First-principles data

Task: estimate the PW91 result for Nb$_{2}$CN (Cmmm, orthorhombic) ([010], [001] shear strain component = +2.25%).
Answer: density of states within about 0.4 eV of the Fermi energy 0.401 states/eV per atom

Q: What does rigid-ion Morse (force field) give for strontium titanium oxide (P4mm, tetragonal) (remark: doubtful)?
A: The volume is 12.1 Å3/atom.
In the lab, SrTiO3 (Pm-3m) shows a volume of 11.91 Å³/atom (diffraction).

Q: What does DFT (PBE) give for PdNiGe$_{2}$ (Pmn2$_{1}$, orthorhombic) (+1% uniaxial strain parallel to [010])?
A: The a-axis lattice constant is 3.478 Å, the b-axis length is 5.733 Å, the cell parameter along the c axis is 6.123 Å, the ρ is 8.442 g/cm³, the ⟨d$_{NN}$⟩ is 2.440 Å and the minimum first-shell distance around Ni is 2.444 Å.

Q: What does optB88-vdW give for ZrS2 (P-3m1) (on the lattice of TiS2) (remark: without LO-TO splitting)?
A: The highest-frequency Γ mode without LO–TO splitting is 369 cm-1.
When unstrained ZrS2 (1T trigonal, P-3m1) is measured, the highest zone-centre phonon is 334 cm⁻¹ (300 K, micro-Raman spectroscopy).